Benchmark for GdRhIn (P-62m)

Volume
- lab: 21.29 Å³/atom (diffraction)
- calculated, r2SCAN meta-GGA: 21.45 Å³/atom
- calculated, GGA-PBE: 21.89 Å³/atom